{"formula": "HfTi2Te6", "sg": "#162", "case": "+2.4% biaxial strain in the (0001) plane", "xc": "HSE06+D3(BJ)", "calculated band-gap energy [eV]": 0.0}
{"formula": "Zn2AlNSe2", "sg": "Cmc21", "xc": "RS-DDH", "calculated band-gap energy [eV]": 2.9}
{"formula": "ZnPb4Se4Te", "sg": "#107", "xc": "HSE06", "calculated band-gap energy [eV]": 0.8}
{"formula": "C10H6N2O4", "sg": "#2", "xc": "optPBE-vdW", "calculated band-gap energy [eV]": 1.9}
{"formula": "CrMn2Cl6", "sg": "#12", "xc": "PBEsol+DMFT", "calculated band-gap energy [eV]": 2.1}
{"formula": "Pt4Ru5", "sg": "#139", "case": "on the lattice of Ag4Ru5", "xc": "PBEsol", "calculated band-gap energy [eV]": 0.0}
{"formula": "Sc2PBi", "sg": "#194", "xc": "HISS+SOC", "calculated band-gap energy [eV]": 0.0}
{"formula": "KSbTe2", "sg": "#160", "xc": "rMGGAC", "calculated band-gap energy [eV]": 1.3}
{"formula": "MoCoPt2", "sg": "#25", "case": "spins 90° spiral", "xc": "r2SCAN", "calculated band-gap energy [eV]": 0.0}
{"formula": "Ga6P2AsSb3", "sg": "#156", "case": "on the lattice of Al6P2AsSb3", "xc": "r2SCAN0", "remark": "doubtful", "calculated band-gap energy [eV]": 0.6}
{"formula": "NiWO4", "sg": "#13", "case": "at 4 GPa", "xc": "PBEsol", "calculated band-gap energy [eV]": 0.2, "lab value": "NiWO4 (P2/c): optical gap = 3.0 eV (from a Tauc plot that assumes an indirect gap, at room temperature, by optical absorption, on a platelet of compacted powder)"}
{"formula": "VIrSe4", "sg": "#12", "xc": "r2SCAN+rVV10", "calculated band-gap energy [eV]": 0.0}
{"formula": "K2PtBr6", "sg": "#128", "xc": "HSE06@PBE", "calculated band-gap energy [eV]": 2.4}
{"formula": "ScGa3C3", "sg": "#194", "xc": "evGW0@r2SCAN", "calculated band-gap energy [eV]": 1.2}
{"formula": "Zn2Si2As3P", "sg": "C2", "xc": "HSE06", "calculated band-gap energy [eV]": 1.8}
{"formula": "KMnAs", "sg": "#129", "case": "at 4.5 GPa", "xc": "PBEsol+SOC", "calculated band-gap energy [eV]": 0.0}